Simulation summary

Crystal  Space group  System  Theory  Remark  Result  lab value
Hf3TiVN5  Imm2, orthorhombic  -  GGA-PBE  doubtful  cell parameter a 3.132 Å; cell length b 4.424 Å; c 15.61 Å; theoretical density 10.82 g/cm3; average distance from each atom to its closest neighbor 2.193 Å; shortest Hf–neighbor distance in the first coordination shell 2.181 Å  -
ScInGa2O6  R3, rhombohedral  -  GGA-PBEsol  -  cell parameter a 5.218 Å; c 13.91 Å; theoretical density 6.001 g/cm3; average distance from each atom to its closest neighbor 2.005 Å  -
Cs2NaInI6  P4/mmm, tetragonal  P = 1 GPa  GGA-PBEsol  -  cell parameter a 5.903 Å; c 11.71 Å; theoretical density 4.743 g/cm3; average distance from each atom to its closest neighbor 3.091 Å; shortest In–neighbor distance in the first coordination shell 2.769 Å; distance from In to its farthest first-shell neighbor 2.951 Å  -
Nb3WO8  Immm, orthorhombic  -  GGA-PBEsol  -  cell parameter a 5.660 Å; cell length b 6.967 Å; c 6.990 Å; theoretical density 7.116 g/cm3; average distance from each atom to its closest neighbor 1.998 Å; shortest Nb–neighbor distance in the first coordination shell 1.996 Å  -
Ba2TiSnO6  P4/mmm, tetragonal  P = 8 GPa  GGA-PBEsol  -  cell parameter a 5.635 Å; c 4.001 Å; theoretical density 7.023 g/cm3; average distance from each atom to its closest neighbor 2.132 Å; shortest Ba–neighbor distance in the first coordination shell 2.817 Å; distance from Ba to its farthest first-shell neighbor 2.824 Å  -
tetragonal Pt2Si  -  P = 2.5 GPa  GGA-PBE  -  cell parameter a 3.953 Å; c 5.978 Å; theoretical density 14.87 g/cm3; average distance from each atom to its closest neighbor 2.478 Å; shortest Pt–neighbor distance in the first coordination shell 2.478 Å; distance from Pt to its farthest first-shell neighbor 2.989 Å  Pt2Si (α, ZrH2 type, I4/mmm) at ambient pressure: a = 3.933, c = 5.91 Å (at 34 at.% Si), density 15.196 g/cm³ (at 34 at.% Si, X-ray density)
B2 PtMn  Pm-3m  at 10 GPa  GGA-PBEsol  -  cell parameter a 3.025 Å; theoretical density 15.00 g/cm3; average distance from each atom to its closest neighbor 2.620 Å; Pt-site bond length averaged over the 8 nearest neighbours 2.620 Å  -
Ba3AsPO8  R3m, rhombohedral  [0001] axis strained uniaxially by +1.5%  r²SCAN  -  cell parameter a 5.678 Å; c 21.49 Å; theoretical density 5.363 g/cm3; average distance from each atom to its closest neighbor 1.870 Å; shortest O–neighbor distance in the first coordination shell 1.541 Å; distance from O to its farthest first-shell neighbor 1.703 Å  -
PbSiP2  P3m1  at 2 GPa  PBE+D3(BJ)  -  cell parameter a 3.678 Å; c 8.213 Å; theoretical density 5.130 g/cm3; average distance from each atom to its closest neighbor 2.333 Å; shortest P–neighbor distance in the first coordination shell 2.197 Å; distance from P to its farthest first-shell neighbor 2.323 Å  -
L12 NbZn3  -  -  GGA-PBEsol  -  cell parameter a 3.878 Å; theoretical density 8.229 g/cm3; average distance from each atom to its closest neighbor 2.742 Å  a = 3.932 Å (Cu3Au type)
Ga6AsN5  P31m, trigonal  +0.8% equibiaxial strain in (0001)  GGA-PBE  -  cell parameter a 5.862 Å; c 5.440 Å; theoretical density 5.777 g/cm3; average distance from each atom to its closest neighbor 2.023 Å; shortest N–neighbor distance in the first coordination shell 1.964 Å; distance from N to its farthest first-shell neighbor 2.086 Å  -
RbV4O10  C2/m, monoclinic  -  PBE+U  -  cell parameter a 11.74 Å; cell length b 3.720 Å; c 10.16 Å; conventional unit-cell parameter β 100.7 degrees  a = 11.596, b = 3.691, c = 9.723 Å (single crystal, single-crystal diffraction, on the paper's own axes)